Calculated properties

formula; symmetry; system; functional; remark; result; experimental value
Ti8C3N2; C2/m; -; r²SCAN; -; formation enthalpy -1.2 eV/atom; -
(011) YPd2Cu2Ag surface; Imm2; -; r²SCAN; -; specific surface energy 1.4 J m-2; -
Ba5In4Bi5; P4nc; -; r²SCAN; -; average volume per atom 37 A^3/atom; -
ZnSiAsP; Cc; -; HSE06; -; average volume per atom 20 A^3/atom; -
Pb2ZnO2Cl2; C2/m; -; r2SCAN+rVV10; -; "G 20 GPa; Young's modulus E 52 GPa"; -
BaGd2MgO5; P4/mbm; -; r²SCAN; -; "density 7.28 g cm⁻³; decomposition energy (negative if stable) 135 meV per atom; energy of cohesion 6.11 eV/atom"; -
Pd3Tl; Pm-3m; -; r²SCAN; -; "G 23 GPa; Young's modulus E 65 GPa"; -
PbMg15W8O40; Cm; -; r2SCANh; -; net magnetic moment μ 0.0 μB/atom; -
Mg3MoO6; R3; -; G0W0 from r2SCAN; -; offset of the lowest direct bandgap above the fundamental bandgap in one-shot GW before excitonic corrections 0.18 eV; -
TiCu3Al2; P63/mmc; -; r²SCAN; -; average volume per atom 13 A^3/atom; -
Cs2SrF4; I4/mmm; -; TDDFT on the F centre (PBE0, in an embedded cluster); -; "TDDFT mean energy of the F-centre absorption band 2.56 eV; photon energy hν of the lowest F-centre band component (TDDFT) 2.306 eV; energy splitting ΔE of the F center's optical absorption band in TDDFT 0.77 eV"; -
Mn2FeGeN; P4/mmm; -; r²SCAN; -; incompressibility 117 GPa; -
LaSnO; Cmcm; -; r²SCAN; -; "density 6.29 g cm⁻³; decomposition energy (negative if stable) 46 meV per atom; energy of cohesion 5.66 eV/atom; electronic density of states at the Fermi level N(EF) 0.18 per eV per atom"; -
CsNaTe; P4/nmm; -; r²SCAN; -; lowest formation energy of an AB + BA antisite defect pair 1.63 eV; -
hexagonal perovskite Ba5Ta4O15; -; -; DD-RSH-CAM with spin-orbit coupling; -; computed band gap 5.5 eV; band gap = 3.98 eV (powder, UV-vis diffuse reflectance)
Ta3C; R-3m; -; r²SCAN; -; "G 53 GPa; Young's modulus E 147 GPa"; -
Ag2NiGeO4; P2/m; -; r2SCAN+U; -; "density 7.19 g cm⁻³; decomposition energy (negative if stable) -37 meV per atom"; -
(010) KZnScTe3 surface; Cmcm; -; r²SCAN; -; specific surface energy 0.2 J m-2; -
Rb2GeSe3; C2/m; (11-1) surface; the study of adsorption in HSE06+D4 (starting from r2SCAN+rVV10's structures); -; H adsorption energy (HSE06+D4) 1.06 eV; -
CaMg2As2; P-3m1; -; r2SCAN+rVV10; -; "density 3.43 g cm⁻³; energy of cohesion 3.53 eV/atom"; density = 3.4 g/cm³ (Al2CaSi2 type, X-ray density)
KLiMgTe2; P2/m; -; r²SCAN; -; formation enthalpy -1.2 eV/atom; -
YNi3Si2; C2/m; -; r²SCAN; -; "G 83 GPa; Young's modulus E 211 GPa"; -
lead polonide (PbPo); Fm-3m; (110) face; RPBE; on (110), C nearest to Pb, O to Pb and Po; "dissociative adsorption barrier of gas-phase CO2 (RPBE) 3.106 eV; final-state energy EFS for CO2 dissociation (adjacent fragments, RPBE) 2.48 eV; RPBE transition-state energy for CO2 dissociation 3.11 eV"; -
(100) NbPdTe2 surface; P21/c; -; r2SCAN+rVV10; -; specific surface energy 0.2 J m-2; -
disodium peroxide (Na2O2); Immm; (011) face; the study of adsorption in HSE06+D4 (starting from r2SCAN's structures); -; H adsorption energy (HSE06+D4) -1.03 eV; -
chalcopyrite cadmium germanium diarsenide; -; -; r²SCAN; -; incompressibility 61 GPa; bulk modulus = 70 GPa
AlZr6N4; Cmcm; -; HSE06; -; computed band gap 0.0 eV; -
KMo2SbO8; P-1; (10-1) surface; r²SCAN; perhaps lowered by a distortion; specific surface energy 0.3 J m-2; -
SrAg2SnSe4; I222; -; r2SCAN+rVV10; -; incompressibility 40 GPa; -
η-carbide-type Ti4Ni2O; -; -; r²SCAN; -; incompressibility 170 GPa; -
Sb3Te2; C2/m; -; r2SCAN+D4; -; "G 12 GPa; Young's modulus E 32 GPa"; -
Mg8PbGe7As12P4; P1; -; r2SCANh; -; formation enthalpy -0.4 eV/atom; -